Crystal; Space group; System; Theory; Remark; Result; observed
AuCuSn8; C222; +0.8% uniaxial strain along [010]; vdW-DF-cx; -; "strain-induced change in total energy 0.225 meV atom⁻¹; σ (uniaxial, tension positive) 0.285 GPa"; -
tetragonal KFeV2O6; #99; -; DFT-r2SCAN; -; total magnetic moment per atom 0.00 μB per atom; -
cubic CoFe2O4; #227; at 10 GPa; PET-OMat-S (machine-learned potential); -; cell volume per atom 9.7 Å3/atom; -
orthorhombic NbMoO5; #38; -1.2% biaxial strain in the (001) plane; PET-OMat-S (machine-learned potential); -; cell volume per atom 13.9 Å3/atom; -
YNdO3; P3m1; -; DFT-PBE; -; total magnetic moment per atom 0.60 μB per atom; -
orthorhombic WTiO4; #44; +1.2% biaxial strain in the (001) plane; DFT-PBEsol; -; "unit-cell parameter a 4.045 Å; unit-cell edge length b 6.624 Å; lattice parameter c 7.182 Å; density ρ 5.104 g/cm^3; mean nearest-neighbor separation 1.870 Å; shortest W–neighbor distance in the first coordination shell 1.831 Å"; -
cubic Mg2HfTiO6; #225; -; DFT-PBE; doubtful: it includes the strain energy of another functional's geometry; ΔH_f -2.63 eV/atom; -
monoclinic CrNiAs2Se6; #5; -; rev-vdW-DF2; -; cell volume per atom 22.0 Å3/atom; -
orthorhombic WMoN2; #25; -2% biaxial strain in the (100) plane; MACE-MPA-0 (machine-learned potential); -; "strain-induced change in total energy 21.18 meV atom⁻¹; average in-plane stress (σ_xx + σ_yy)/2 (tensile > 0) -17.47 GPa"; -
β-Cu2HgI4; -; +2.4% uniaxial strain along [110], other dimensions held; DFT-HSE06; -; calculated band gap E_g 1.70 eV; Cu2HgI4 (I-42m): band gap 1.96 eV (film, optical measurement)
trigonal KPtS6I; #149; +1.5% biaxial strain in the (10-10) plane; MACE-MPA-0 (machine-learned potential); -; cell volume per atom 30.5 Å3/atom; -
hexagonal Ru3Ni; #187; -; DFT-PBEsol; -; "mean density of states in a window of roughly ±0.2 eV centred on E_F 0.958 states/eV per atom; mean Fermi speed 4.220 10⁵ m/s"; -
monoclinic Ba2LaNbO6; #12; -; HSE06@PBE; -; calculated min. direct gap 5.071 eV; -
Sn3Si4Ge7; R3m; R3m order with 29% unlike pairs; MACE-MPA-0 (machine-learned potential); -; "shear modulus (VRH average) 27.90 GPa; E_VRH 73.00 GPa; elastic stiffness coefficient c11 103.8 GPa; elastic stiffness coefficient c12 44.64 GPa; elastic stiffness coefficient c13 40.99 GPa; elastic stiffness coefficient c33 110.8 GPa"; -
tetragonal CaZrO2I2; #99; -; PBE+D3(BJ); -; average electron effective mass 0.79 m_0; -
W4CoNi; R-3m; at 6 GPa; DFT-PBEsol; -; ΔV/V -2.341 %; -
WZ AlAs; -; -; DFT-r2SCAN; -; calculated band gap E_g 2.12 eV; AlAs (zincblende): band gap 2.23 eV (indirect, X valley)
wurtzite CdS; P63mc; -; DFT-PBEsol; -; bulk modulus B_0 61 GPa; bulk modulus 62.7 GPa (greenockite, single crystal, 298 K, adiabatic)
HfSiC2; P63mc; -; SCAN; doubtful: it includes the strain energy of another functional's geometry; ΔH_f -0.18 eV/atom; -
monoclinic MoTeC2Se2; #10; -; SevenNet-0 (machine-learned potential); "doubtful: it relaxed to a cell whose proportions differ from the given one's by over 8%; without LO-TO splitting"; highest Γ-point phonon frequency 797 cm-1; -
monoclinic W3MoS2Se6; #6; +4.5% uniaxial strain along [010], other dimensions held; GFN1-xTB (tight binding); -; average electron effective mass 0.86 m_0; -
orthorhombic VMoCo2Si2; #31; +1.5% biaxial strain in the (001) plane; DFT-PBEsol; doubtful; strain-induced change in total energy 7.135 meV atom⁻¹; -
B2 RuAl; Pm-3m; -0.5% biaxial strain in the (111) plane; DFT-PBEsol; -; "mean density of states in a window of roughly ±0.2 eV centred on E_F 0.782 states/eV per atom; mean Fermi speed 5.636 10⁵ m/s; strain-induced change in total energy 0.981 meV atom⁻¹; average in-plane stress (σ_xx + σ_yy)/2 (tensile > 0) -2.268 GPa"; -
B1 CdO; -; -; DFT-PBE; -; bulk modulus B_0 127 GPa; bulk modulus 148 GPa (monteponite, isothermal)